At the DFT (r2SCAN) level, CmCoH6 (R-3m, No. 166) shows an effective density of states in the valence band at 300 K of 5.9e+18 cm⁻³, a VB1–VB2 splitting in the spin channel of the VBM of 0.00 eV and an energy distance to the opposite-spin VBM of 0.81 eV.

At the DFT (r2SCAN) level, AlPd2Sr (P6_3/mmc, No. 194) shows a σ_abs/V for a small spherical nanoparticle in water at λ = 400–700 nm of 33 μm²/μm³ and a σ_abs/V for a small spherical nanoparticle in water at λ = 700–1350 nm of 5.7 μm²/μm³.

At the r2SCAN+rVV10 level, GaY2Sb (Cmcm, No. 63) shows a formation energy per atom of -1.0 eV atom⁻¹.

At the DFT (r2SCAN) level, ZrScC (P2_1/c, No. 14) shows an avg. Bader charge (Sc) of 1.48 e, an avg. Bader charge (Zr) of 0.82 e and an avg. Bader charge (C) of -2.31 e.

According to DFT (r2SCAN), Ga3Nb (I4/mmm, No. 139) has a real part of the dielectric function at 633 nm of 19 and an ε2 at 633 nm of 25.

At the DFT (r2SCAN) level, InMg2 (Immm, No. 71) shows a principal component of the electric field gradient at the magnesium site of -0.15 ×10²¹ V/m², an asymmetry parameter η of the Mg EFG tensor of 0.57, a Mg NQCC (absolute value) of 0.739 MHz, a maximum magnesium nuclear quadrupole resonance (NQR) frequency of 0.210 MHz, a principal component of the electric field gradient at the indium site of 6.89 ×10²¹ V/m² and an asymmetry parameter η of the In EFG tensor of 0.28.

At the DFT (r2SCAN) level, ZnPt12Y3 (P4/mmm, No. 123) shows a ħω_p (intraband, unscreened) of 3.91 eV, a lowest unscreened intraband plasma energy over electric-field directions of 2.67 eV, a lowest bulk plasmon energy of 12.83 eV, a fraction of incident sunlight absorbed by an opaque specimen of 41 %, a T_lum (film thickness 10 nm) of 13 % and a spectral extent of optical hyperbolicity of 0.00 eV.

At the r2SCAN+rVV10 level, Au2Ba5O2 (C2/m, No. 12) shows a DOS(EF) of 0.48 per eV per atom.

According to DFT (r2SCAN), Ca2GeP2 (P21/c) has a hole effective mass at 8 degrees from the direction perpendicular to the ab plane of 0.88 m0, a hole effective mass along [010] of 2.2 m0 and a mh at 8° to [100] of 2.3 m0.

At the DFT (r2SCAN) level, Ta2NbW2Mo4 (C2/m) shows an elastic stiffness constant C44 of 96.0 GPa, an elastic stiffness constant C55 of 142 GPa, an elastic stiffness constant C66 of 96.0 GPa, an elastic stiffness constant C15 of -1.9 GPa, an elastic stiffness constant C25 of -0.3 GPa and an elastic stiffness constant C35 of -0.8 GPa.

According to r2SCAN+rVV10, ZnSb (P21/c) has a volume of 25 Å³/atom. In the lab, ZnSb (Pbca) shows a volume of 24.41 Å³/atom (diffraction).

At the DFT (r2SCAN) level, Cu2PtPd (R3m, No. 160) shows an interband imaginary permittivity ε″ at 0.5 eV of 45, an interband imaginary permittivity ε″ at 0.75 eV of 40, an interband imaginary permittivity ε″ at 1 eV of 35, an interband imaginary permittivity ε″ at 1.25 eV of 27, an interband imaginary permittivity ε″ at 1.5 eV of 23 and an interband imaginary permittivity ε″ at 2 eV of 17.

At the DFT (r2SCAN) level, MnNiRh4Ga2 (P4/mmm) shows a color coordinate L* of 79, a CIELAB red-green coordinate a* of -1, a CIELAB b* of 0.00 and a CIELAB chroma C* of 1.

According to r2SCAN+rVV10, La2CBr2 (R-3m, No. 166) has a me* of 0.73 m0.

According to r2SCAN+U+rVV10, SrMnBr4 (Cccm) has a maximum local spin magnetic moment μ_spin within a sphere of 4.58 μ_B.

According to DFT (r2SCAN), AlGa2Ba2 (C2/m, No. 12) has an avg. Bader charge (Ba) of 1.08 e, an avg. Bader charge (Ga) of -1.13 e and an avg. Bader charge (Al) of 0.09 e.